Simulation summary

- α-aluminum(III) oxide (R-3c): PBEsol (remark: of the electrons alone, at long wavelengths) refractive index (RI) 1.81, optical anisotropy Δn 0.0106 [observed: refractive index = 1.76 (sapphire, visible), size of the birefringence = 0.008 (corundum, ruby and sapphire varieties)]
- RbCu2VS4 (Ama2): B3LYP formation enthalpy -1.02 eV atom⁻¹
- orthorhombic platinum monosilicide (Pnma): PET-OMat (a learned potential that was trained on PBE), at its own relaxed structure and not DFT's formation enthalpy -0.67 eV atom⁻¹ [observed: formation enthalpy = -120 kJ/mol (298.15 K)]
- rock-salt ZrN (Fm-3m): rVV10 polycrystalline shear modulus G 140 GPa, isotropic modulus of elasticity E 353 GPa, isotropic transverse contraction ratio 0.257, elastic stiffness c11 506 GPa, elastic stiffness c12 110 GPa, elastic stiffness c13 110 GPa [observed: shear modulus = 160 GPa, Young's modulus = 510 GPa (fcc), Poisson's ratio = 0.25, C11 = 471 GPa (295 K, neutron scattering), C12 = 88 GPa (rock salt)]
- BaZnP2O7 (P-1): HSEsol high-frequency dielectric constant 2.78
- SbF3 (Ama2): HSE06 formation enthalpy -2.37 eV atom⁻¹ [observed: formation enthalpy = -217.2 kcal/mol (298 K)]
- zinc-blende GaAs (F-43m): BEEF-vdW (remark: without LO-TO splitting) top zone-centre optical mode 246 cm⁻¹ [observed: highest zone-centre phonon = 269.1 cm⁻¹ (polycrystal, 295 K, micro-Raman)]
- Cd4P2I3 (Pbca), on the r2SCAN+rVV10 structure: G₀W₀@r2SCAN, plus r2SCAN's shift by spin-orbit coupling computed band gap 2.49 eV
- K2Zn(CN)4 (Fd-3m): SCAN formation enthalpy -0.20 eV atom⁻¹ [observed: formation enthalpy = -100 kJ/mol (298 K)]
- ordoñezite (zinc antimonate): PBE+D3 atomic volume 11.6 Å³/atom [observed: volume = 11.19 Å³/atom (diffraction)]
- LiCrGe2O6 (P21/c): BEEF-vdW computed smallest direct gap 2.07 eV
- Cu3SbSe4 (I-42m): r2SCAN-L formation enthalpy -0.20 eV atom⁻¹ [observed: formation enthalpy = -178.6 kJ/mol (298 K, EMF)]
- Sm2Mn3Sb4S12 (C2/m): PBE+U (remark: in its own antiferromagnetic order; 4f moments left out) total magnetic moment per atom 0.00 Bohr magnetons per atom
- B32 LiIn: revPBE bulk modulus 30 GPa [observed: bulk modulus = 47 GPa]
- thorianite (thorium(IV) oxide), on the r2SCAN structure: r2SCANh computed smallest direct gap 5.90 eV [observed: band gap = 5.5 eV (approximate)]
- higher manganese silicide Mn15Si26: vdW-DF-cx formation enthalpy -0.49 eV atom⁻¹
- CsDyZnTe3 (Cmcm), on the r2SCAN+rVV10 structure: HSE06 (remark: 4f levels left out) computed band gap 2.03 eV [observed: band gap = 2.12 eV (approximate value)]
- WOCl4 (tungsten tetrachloride oxide) (I4): HSE06 computed band gap 3.01 eV
- β-iron monoboride: rVV10 polycrystalline shear modulus G 141 GPa, isotropic modulus of elasticity E 364 GPa, isotropic transverse contraction ratio 0.290, elastic stiffness c11 378 GPa, elastic stiffness c12 243 GPa, elastic stiffness c13 194 GPa [observed: Young's modulus = 343 GPa (298 K), Poisson's ratio = 0.15]
- USi3 (Pm-3m): RPBE U spin magnetic moment ms 0.00 Bohr magnetons
- YbP (ytterbium(III) phosphide) (Fm-3m): r2SCAN, corrected for spin-orbit coupling formation enthalpy -1.51 eV atom⁻¹
- alpha-AgGaO2 (R-3m): HSEsol elastic stiffness c33 486 GPa, elastic stiffness c44 14.0 GPa, elastic stiffness c66 86.7 GPa
- beta-plumbous fluoride: PBEsol (remark: without LO-TO splitting) top zone-centre optical mode 248 cm⁻¹ [observed: highest zone-centre phonon = 257 cm⁻¹ (300 K, Raman scattering)]
- sigma-phase Ta2Al: vdW-DF-cx unit-cell parameter a 9.862 Å, unit-cell parameter c 5.171 Å [observed: a = 9.828, c = 5.232 Å (Nb2Al type)]
- Nd4InSbS9 (P43212): r2SCAN+D3 formation enthalpy -1.82 eV atom⁻¹
- smithsonite (zinc(II) carbonate) (R-3c): r2SCAN, at 300 K with vibrations atomic volume 9.5 Å³/atom [observed: volume = 9.39 Å³/atom (diffraction)]
- 1T-titanium disulphide (P-3m1): optB86b-vdW formation enthalpy -1.40 eV atom⁻¹ [observed: formation enthalpy = -407.1 kJ/mol (hexagonal, 298 K)]
- eta-AuSn4 (Ccce): HSE06 formation enthalpy 0.00 eV atom⁻¹ [observed: AuSn4 (η, Aea2): formation enthalpy = -38.7 kJ/mol (273 K)]
- CrCl3 (chromic chloride) (C2/m): r2SCAN+U+rVV10 computed smallest direct gap 2.66 eV [observed: optical gap = 3.1 eV (monoclinic layered, optical transmission)]
- KV4O10 (Cmcm): SCAN unit-cell parameter a 3.638 Å, unit cell dimension b 11.472 Å, unit-cell parameter c 18.860 Å [observed: a = 3.678, b = 11.612, c = 18.633 Å (diffraction, on the paper's own axes)]
- CsCl-type TiCo: r2SCANh total magnetic moment per atom 0.44 Bohr magnetons per atom
- rock-salt lead monoselenide (Fm-3m): r2SCANh atomic volume 29.3 Å³/atom [observed: volume = 28.45 Å³/atom (120 K, diffraction)]